Within GGA-PBEsol, Nb7Pt in P4/mmm is found to have a volume of 17 Å³ per atom.

germanium telluride in Pnma was studied in LDA, where its total energy with respect to the R3m structure equals 14.04 meV/atom.

Within GGA-PBEsol, RhPt in R-3m is found to have a DOS within ~0.2 eV of E_F of 1.661 states/eV per atom, an avg. Fermi velocity v_F of 4.324 10⁵ m/s, an unscreened plasma energy averaged over polarisation directions of 8.792 eV, a Drude plasma frequency for light polarized in the basal plane of 8.595 eV, a Drude plasma frequency for light polarized along c of 9.172 eV and a product of resistivity and electron mean free path, averaged over directions of 3.459 10⁻¹⁶ Ω m².

Within HSE, FrK2F3 in P-3m1 is found to have a CBM effective mass of 0.41 m0.

YPd5Sn in P4/mmm was studied in LDA+SOC, where its calculated bandgap energy equals 0.0 eV.

Ta2Ru2IrCo3 in C2/m was studied in r²SCAN, where its ρ(300 K) equals 17 μΩ cm.

Within PBEsol+DMFT, Ta4ZrVN6 in P-6 is found to have a max. long-lived d moment (PM state) of 0.099 μ_B, a maximum instantaneous local moment of a d shell of 1.680 μ_B and an effective mass enhancement of 1.056.

Within r²SCAN+SOC, Cu4SnSb in P4/mmm is found to have a DOS within ~0.2 eV of E_F of 0.328 states/eV per atom.

L21 MnCo2Sn (+3% strain applied along the [110] axis) was studied in r²SCAN+rVV10, where its calculated bandgap energy equals 0.0 eV.

Within r²SCAN, Ta2Co in I4/mcm (-1% (001) biaxial strain) is found to have an a of 6.018 angstrom, a lattice parameter c of 5.004 angstrom, a ρ of 15.42 g/cm^3, a mean distance to the closest neighbouring atom of 2.554 angstrom, a minimum first-shell coordination distance d_min of Co of 2.502 angstrom and a distance from cobalt to the furthest atom in its first coordination sphere of 2.581 angstrom. In experiments on unstrained Ta2Co (I4/mcm), a = 6.116, c = 4.969 Å (diffraction).

LaTi2Ga2 in I4/mmm (on the lattice of LaSc2Ga2) was studied in r²SCAN, where its mean distance to the closest neighbouring atom equals 2.897 angstrom and its mean bond length between the Ti site and its 8 nearest neighbours equals 2.969 angstrom.

Within r²SCAN, Ga4AlP4As in I-4m2 (remark: doubtful) is found to have a CBM effective mass of 0.36 m0.

Within HSE, NbTiMo2 in F-43m is found to have a calculated bandgap energy of 0.0 eV.

GeAs2Te4 in R-3m (-1.2% strain applied along the [1-100] axis) was studied in rVV10, where its volume equals 29 Å³ per atom.

vanadium ditelluride in P-6m2 was studied in rVV10, where its net spin moment equals 0.3 μB per atom.

ZrNbWPd in Immm (+1% strain applied along the [010] axis) was studied in r²SCAN, where its volume equals 17 Å³ per atom.

Ba4SeSH4 in Cmmm was studied in B1WC, where its ΔH_mix relative to Ba2SeH2 (I4/mmm) and Ba2SH2 (I4/mmm) equals 3.831 meV/atom.

Within PET-OMat-S (machine-learned potential), ScHfZr3 in Cm (+2.4% (001) biaxial strain) is found to have an energy relative to the unstrained structure of 9.277 meV/atom and a mean in-plane stress σ_∥ (positive = tensile) of 2.623 GPa.

Within HSE, ZrNbMo2Ge2 in P4mm (remark: doubtful: the cell is unstable against strain in DFT) is found to have an elastic stiffness coefficient c11 of 225.0 GPa, an elastic stiffness coefficient c12 of 250.7 GPa, an elastic stiffness coefficient c13 of 110.1 GPa, an elastic stiffness coefficient c33 of 386.4 GPa and an elastic stiffness coefficient c44 of 88.25 GPa.

Within GGA-PBEsol, Fe2Sn3Si in I4mm is found to have a formation energy of 0.0 eV per atom.

Within PET-OMAD-S (machine-learned potential), B2NP in P-4m2 (at p = 4 GPa) is found to have a volume of 9 Å³ per atom.

Y3Si2 in P4/mbm (on the lattice of Sc3Si2) was studied in HISS, where its DOS within ~0.2 eV of E_F equals 0.585 states/eV per atom.

Within PBEsol+D3(BJ), MgZnSSe in Pmm2 (-1% biaxial strain in the (001) plane) is found to have a calculated bandgap energy of 1.9 eV.

Hf4CoAl in I422 was studied in r²SCAN, where its volume equals 19 Å³ per atom.